sX-LDA run on (11-20) rhombohedral ordered Mg0.4Cd0.6S0.6Te0.4 surface (space group R3m), 6.4 Å thick finished: electron affinity χ = 3.90 eV
DFT-PBEsol run on tetragonal Zr4PtGa (space group I422) (remark: without LO-TO splitting) finished: highest optical phonon frequency at Γ = 244 cm^-1
N12 run on rhombohedral Ca4RhAu3 (space group R-3m) (remark: doubtful: it includes the strain energy of another functional's geometry) finished: ΔH_f = -0.51 eV per atom
DFT-HSE06 run on NaMnSi2O6 (space group C2/c) finished: calculated widest gap in the density of states around E_F = 3.041 eV, calculated HOMO-LUMO energy gap ΔE_HL = 3.041 eV, maximum spin magnetic moment on a single atom = 3.483 μB
DFT-HSE06 run on tetragonal CrPt2Ni (space group P4/mmm), Mn replacing Cr, 1 of 8 replaced finished: mean density of states in a window of roughly ±0.4 eV centred on E_F = 0.471 states/eV per atom, degree of spin polarisation around E_F = 9.72 %, net spin magnetisation per cell = 39.18 μB, maximum spin magnetic moment on a single atom = 4.321 μB
DFT-PBEsol run on (010) orthorhombic SrAg2InGa surface (space group Imm2), 6.7 Å thick finished: mean density of states in a window of roughly ±0.2 eV centred on E_F = 0.589 states/eV per atom
WC run on trigonal Ge2Si (space group P-3m1), neutral Ge vacancy (next to 3 Ge and 1 Si), Ge-rich limit, 24-atom supercell (remark: doubtful: it includes the strain energy of another functional's geometry) finished: E_form = 2.34 eV
DFT-r2SCAN run on trigonal BaBe2ZnB2O6F2 (space group P-3), neutral Zn antisite on the Be site, calculated in a cell of 42 atoms finished: average outward displacement of the defect's nearest neighbors = 0.253 Å, maximum displacement of a host atom from its unrelaxed position = 0.343 Å
DFT-PBEsol run on tetragonal GaS (space group I4/mcm) finished: volume = 19.9 Å³ per atom [lab value: GaS (P63/mmc): volume = 21.57 Å³/atom (diffraction)]
DFT-r2SCAN run on (11-20) rhombohedral NaHS surface (space group R3m), 6.6 Å thick finished: E_surf = 0.30 J/m²
rMS-RPBEl run on (110) tetragonal Y2PtIn surface (space group P4/mmm), 10.0 Å thick finished: WF = 3.18 eV
DFT-HSE06 run on (100) orthorhombic Mg2YAu surface (space group Cmcm), 10.9 Å thick finished: WF = 3.54 eV